Computed values

trigonal ordered Sc0.5In0.5N in P3m1, +3.6% (0001) biaxial strain by GW (G0W0 from PBE) -> calculated VBM–CBM gap 1.49 eV
rhombohedral ordered Si0.5Ge0.25Sn0.25 in R3m, [1-100] axis strained uniaxially by +1.6% by r²SCAN -> cell volume per atom 24.5 A^3/atom
Ta2NbC3 in P-3m1 by GGA-PBE -> cell volume per atom 11.2 A^3/atom
FeB-type YNi by GGA-PBE -> DOS within ~0.2 eV of E_F 0.752 states/eV per atom
cubic Sc6Cr2CN in Fm-3m by PET-OMat-S (machine-learned potential) -> bulk modulus K 103 GPa
tetragonal Ga2AlAs3 in I-4m2 by vdW-DF-cx -> θ_D from elastic constants 340.0 K
trigonal Ga2AlN3 in P3m1, +1% (11-20) biaxial strain by HSE06@PBE -> calculated VBM–CBM gap 3.57 eV; vs observed: Ga2AlN3 (alloy, P63mc): band gap = 4.09 eV (film, photoluminescence peak)
Mn2Co2PdNi3 in Pmm2 by WC -> cell volume per atom 11.4 A^3/atom